Simulation summary

HSE06 with spin-orbit coupling run on Ge₉Te₂ (space group P4̄m2, No. 115) finished: theoretical electronic band gap = 0.0 eV
HSE06 run on ordered ZnTe₀.₅Se₀.₅ (space group I4̄2d, No. 122) finished: theoretical electronic band gap = 2.3 eV [measured: ZnTe0.5Se0.5 (alloy, F-43m): band gap = 2.3 eV]
r2SCAN run on Ta₇Rh₂₄Pt₉ (space group P6̄m2, No. 187) finished: theoretical electronic band gap = 0.0 eV
HSE06 run on Cu₇Pd₂₄InS₁₄ (space group Cm, No. 8) finished: theoretical electronic band gap = 0.0 eV
HSE06 run on EuAg₇Cd₄InSn₃Te₁₂S₄ (space group P1, No. 1) finished: theoretical electronic band gap = 0.6 eV
r2SCAN run on CaGe2O5 (space group Pbca) finished: theoretical electronic band gap = 3.2 eV
HSE06 run on Be₃Ga₄AlSi₃BN₁₂ (space group Pc, No. 7) finished: theoretical electronic band gap = 5.6 eV
G0W0 with spin-orbit coupling run on BeGaAsTe (space group P222₁, No. 17) finished: theoretical electronic band gap = 2.3 eV
HSE06 run on CsAgUSe3 (space group Cmcm) finished: theoretical electronic band gap = 1.9 eV
HSE06+D3 run on ScGaAl₂S₆ (space group R3m, No. 160) finished: theoretical electronic band gap = 2.5 eV
HSE06+D3 run on BiMg₂SbAs₂Br₄ (space group R3m, No. 160) finished: theoretical electronic band gap = 1.4 eV
HSE06 run on Ba₄Al₅SiAsO₁₂ (space group I4̄, No. 82) finished: theoretical electronic band gap = 2.2 eV
r2SCAN run on SrCu₂O₄ (space group I4₁/a, No. 88) finished: theoretical electronic band gap = 1.0 eV
HSE06 run on PdThOTe (space group P4/nmm, No. 129) finished: theoretical electronic band gap = 0.0 eV
HSE06 run on CdBeSeS (space group Cc) finished: theoretical electronic band gap = 3.0 eV
HSEsol run on Ba₈Bi₈AuCl₃₉ (space group P2, No. 3) finished: theoretical electronic band gap = 1.8 eV
HSE06 run on Ga₂SiSe (space group Pna2₁, No. 33) finished: theoretical electronic band gap = 1.5 eV
HSE06 run on Na6WN4 (space group P42/nmc) finished: theoretical electronic band gap = 2.4 eV
HSE06+D3 run on RhSbS₃ (space group Pnma, No. 62) finished: theoretical electronic band gap = 1.1 eV
HSE06 run on InP₄O₁₁ (space group P1̄, No. 2) finished: theoretical electronic band gap = 3.3 eV
r²SCAN+rVV10 run on La5Ga2Si2O4Cl2 (space group P-4m2) finished: theoretical electronic band gap = 0.0 eV
GW (G0W0@r²SCAN) run on alpha-Al₂O₃ (space group R3̄c, No. 167) finished: theoretical electronic band gap = 9.6 eV [measured: band gap = 8.8 eV]
HSE06 run on Mg8Hg3ReTe12 (space group P1) finished: theoretical electronic band gap = 1.6 eV
HSE06 run on CrSi₁₁O₂₅ (space group P1, No. 1) finished: theoretical electronic band gap = 4.5 eV